rev-vdW-DF2 predicts that ordered PbSi1.5Ge0.5C2 [R3m] has a volume of 15 Å³ per atom.
SevenNet-l3i5 (machine-learned potential) predicts that TaNbCSi [R3m] has a Hill-averaged shear modulus GH of 81.21 GPa, a Young's modulus (Voigt–Reuss–Hill average) of 211.6 GPa, a C11 of 265.0 GPa, a C12 of 100.3 GPa, a C13 of 153.5 GPa and a C33 of 277.5 GPa.
DFT-r2SCAN predicts that cubic K3Sb [Fm-3m] (at 4 GPa) has a volume of 32 Å³ per atom. When K3Sb (Fm-3m) at ambient pressure is measured, the volume is 38.29 Å³/atom (diffraction).
DFT-PBEsol predicts that Pb3GeSe4 [Pm-3m] has a formation energy from the elements of -0.4 eV atom⁻¹.
DFT-PBEsol gives SiC [Cm] a N(E) within ~0.2 eV of EF of 0.141 states/eV per atom.
EAM (force field) predicts that Al3Cu2Ag [P2/m] (+1.5% shear, axes [100] and [010]) (remark: doubtful: it relaxed to a cell whose proportions differ from the given one's by over 8%) has a total energy per atom referenced to zero strain of 0.475 meV per atom and a shear stress τ of 0.656 GPa.
optB88-vdW predicts that rock-salt TiC [Fm-3m] (remark: without LO-TO splitting) has an ω_max(Γ) of 508 cm^-1.
DFT-r2SCAN gives MnSi2 [Fm-3m] a N(E) within ~0.2 eV of EF of 0.458 states/eV per atom, a ⟨vF⟩ of 5.962 10⁵ m/s, a spin polarization P close to the Fermi level of -37.19 %, a highest spin moment of any atom of 2.101 μB and an energy per atom referenced to the I4/mcm structure of 26.28 meV per atom.